When rhombohedral BaSiF6 (R-3) is calculated with DD-RSH-CAM, the theoretical VBM–CBM gap is 14.5 eV. When trigonal GeP (P-3m1) is calculated with HSE06 hybrid DFT, the theoretical VBM–CBM gap is 0.3 eV. In experiments on GeP (C2/m), the band gap is 0.9 eV. We ran HSE06 hybrid DFT on Ga7P3As3Sb (R3m) and found that its theoretical VBM–CBM gap is 0.6 eV. We ran MS2 on tetragonal MgAgZn2 (P4/mmm) and found that its theoretical VBM–CBM gap is 0.0 eV. We ran HSE06 hybrid DFT on tetragonal RbAlF4 (P4/mmm) and found that its theoretical VBM–CBM gap is 9.3 eV. We ran HSEsol on trigonal ZrNbMo4 (P-3m1) and found that its theoretical VBM–CBM gap is 0.0 eV. When tetragonal Cu2GaTlS4 (I-42m) is calculated with r2SCAN+D3(BJ)-ATM, the theoretical VBM–CBM gap is 0.0 eV. When orthorhombic CrRe3Fe2Al2 (Fmmm) is calculated with HSE06 hybrid DFT, the theoretical VBM–CBM gap is 0.0 eV.